Q: What does r2SCAN meta-GGA give for InNb3O9 (P21/c)?
A: The bulk modulus K is 117 GPa.

Q: What does r2SCAN meta-GGA give for Ru7IrO16 (Immm, no. 71)?
A: The bulk modulus K is 264 GPa.

Task: estimate the r2SCAN meta-GGA result for Hf4NiN2 (Cmcm, no. 63).
Answer: bulk modulus K 208 GPa

Task: estimate the r2SCAN meta-GGA result for Co21In2B6 (Fm-3m).
Answer: bulk modulus K 204 GPa

Task: estimate the r2SCAN+rVV10 result for Cu2HgSiTe4 (P-42m, no. 111).
Answer: bulk modulus K 56 GPa

Q: What does r2SCAN meta-GGA give for Ca2SnSe4 (Pnma, no. 62)?
A: The bulk modulus K is 36 GPa.

Q: What does r2SCAN meta-GGA give for Cu16Zn7FeSn8Se24S8 (P1)?
A: The bulk modulus K is 67 GPa.

Q: What does r2SCAN meta-GGA give for TaO(AsO4) (Pnma, no. 62)?
A: The bulk modulus K is 122 GPa.

Task: estimate the r2SCAN meta-GGA result for NaAg5In7 (Imm2, no. 44).
Answer: bulk modulus K 59 GPa

Task: estimate the r2SCAN meta-GGA result for AcMg4Pd2 (P42/mnm).
Answer: bulk modulus K 62 GPa

Q: What does r2SCAN meta-GGA give for GaAlN2 (Pna21)?
A: The bulk modulus K is 204 GPa.

Task: estimate the DFT (PBEsol) result for Ta3AlC2 (P63/mmc, no. 194).
Answer: bulk modulus K 237 GPa

Task: estimate the r2SCAN meta-GGA result for Ba12MgAu7 (R-3, no. 148).
Answer: bulk modulus K 15 GPa

Q: What does r2SCAN meta-GGA give for NaGeTaO5 (C2/c)?
A: The bulk modulus K is 91 GPa.

Q: What does r2SCAN meta-GGA give for SrN2 (I4/mmm, no. 139)?
A: The bulk modulus K is 75 GPa.
Experimentally, it has a bulk modulus of 78 GPa (298 K, synchrotron powder XRD in a diamond-anvil cell).

Q: What does r2SCAN meta-GGA give for beta-MgAgSb?
A: The bulk modulus K is 62 GPa.

Task: estimate the r2SCAN+D4 result for ZrNb2Te6 (C2/m).
Answer: bulk modulus K 29 GPa

Task: estimate the r2SCAN meta-GGA result for rhombohedral LaAlO3 (R-3c, no. 167).
Answer: bulk modulus K 201 GPa
In experiments on LaAlO3 (R-3c), the bulk modulus is 195.8 GPa (average of Carpenter et al.'s measured elastic constants).

Q: What does DFT (PBEsol) give for Zr2CN (R-3m)?
A: The bulk modulus K is 253 GPa.

Q: What does r2SCAN meta-GGA give for Fe4Zn (I4/m, no. 87)?
A: The bulk modulus K is 151 GPa.

Q: What does r2SCAN+rVV10 give for Hg8Zn3FeSe12 (P1, no. 1)?
A: The bulk modulus K is 57 GPa.

Task: estimate the r2SCAN meta-GGA result for BiAl2S4 (P4/nnc, no. 126).
Answer: bulk modulus K 25 GPa

Q: What does r2SCAN meta-GGA give for Bi3Cd5O12 (R-3, no. 148)?
A: The bulk modulus K is 117 GPa.

Task: estimate the r2SCAN+rVV10 result for BaMg11Hg (C2/m, no. 12).
Answer: bulk modulus K 37 GPa

Q: What does DFT (PBEsol) give for NiGaAl (F-43m, no. 216)?
A: The bulk modulus K is 123 GPa.

Q: What does r2SCAN+U+rVV10 give for CoMo3Sb4O4F36 (P1, no. 1)?
A: The bulk modulus K is 17 GPa.

Q: What does r2SCAN meta-GGA give for Sr4ZrRu3O12 (C2/m)?
A: The bulk modulus K is 132 GPa.

Task: estimate the r2SCAN+rVV10 result for Heusler Ni2NbGa (Fm-3m, no. 225).
Answer: bulk modulus K 209 GPa

Task: estimate the r2SCAN+rVV10 result for SrCu2GeS4 (P3221, no. 154).
Answer: bulk modulus K 68 GPa

Task: estimate the r2SCAN meta-GGA result for YPtSi (Pnma, no. 62).
Answer: bulk modulus K 140 GPa

Task: estimate the r2SCAN meta-GGA result for LiBa4CuO4(CO3)2 (I-42m).
Answer: bulk modulus K 77 GPa

Task: estimate the r2SCAN meta-GGA result for ReCo5Al4 (P4/mmm, no. 123).
Answer: bulk modulus K 187 GPa